Calculated properties

cryolite-type sodium hexafluorogallate by DFT (r2SCAN) -> average volume per atom 12.1 Å3/atom
LuAsTe (space group Cmcm, #63) by DFT-PBE -> average volume per atom 29.5 Å3/atom
YAl (space group Pm-3m) by r2SCAN+rVV10 -> average volume per atom 23.2 Å3/atom
PbTaF7 (space group P21/m) by DFT (r2SCAN) -> average volume per atom 13.5 Å3/atom
ilmenite-type TiSnO3 (space group R-3) by HSE06+D3 -> average volume per atom 14.6 Å3/atom
hexagonal niobium diboride by DFT (r2SCAN) -> average volume per atom 9.2 Å3/atom
BiSF (space group P21/m, #11) by r2SCAN+rVV10 -> average volume per atom 18.3 Å3/atom
Na2EuO2 (space group P-3m1) by DFT (r2SCAN) -> average volume per atom 14.9 Å3/atom
Ga2SnO4Cl2 (space group C2/m) by r2SCAN+rVV10 -> average volume per atom 15.7 Å3/atom
BaTh3CN3 (space group Pm-3m) by DFT-PBE -> average volume per atom 19.0 Å3/atom
MgTl2Cl4 (space group I4/mmm, #139) by DFT (r2SCAN) -> average volume per atom 27.9 Å3/atom
CuCsH2S2 (space group P21/c, #14) by r2SCAN+rVV10 -> average volume per atom 23.6 Å3/atom
RhLaH (space group Cmcm, #63) by r2SCAN+rVV10 -> average volume per atom 17.5 Å3/atom
ScSF (space group I4/m, #87) by DFT (r2SCAN) -> average volume per atom 17.8 Å3/atom
MoTiN2 (space group P63/mmc, #194) by DFT (r2SCAN) -> average volume per atom 9.7 Å3/atom
LaBaI5 (space group P21/m, #11) by r2SCAN+rVV10 -> average volume per atom 44.1 Å3/atom
Co2UGeSi (space group I4mm, #107) by DFT (r2SCAN) -> average volume per atom 15.4 Å3/atom
K2Sr2Ta3O10 (space group I4/mmm) by DFT (r2SCAN) -> average volume per atom 13.5 Å3/atom
HgCaO2 (space group P63/mmc, #194) by r2SCAN+rVV10 -> average volume per atom 17.0 Å3/atom
Te2O3F2 (space group P-1, #2) by r2SCAN+rVV10 -> average volume per atom 14.2 Å3/atom
NaGaO2 (sodium metagallate) (space group R-3m, #166) by DFT (r2SCAN) -> average volume per atom 10.2 Å3/atom [measured: NaGaO2 (Pna21): volume 13.12 Å³/atom (diffraction)]
PdPrP (space group P63/mmc, #194) by DFT (r2SCAN) -> average volume per atom 20.6 Å3/atom
TiBe (space group Pm-3m) by DFT (r2SCAN) -> average volume per atom 12.6 Å3/atom
Li2MgOF2 (space group I4/mmm) by DFT (r2SCAN) -> average volume per atom 8.6 Å3/atom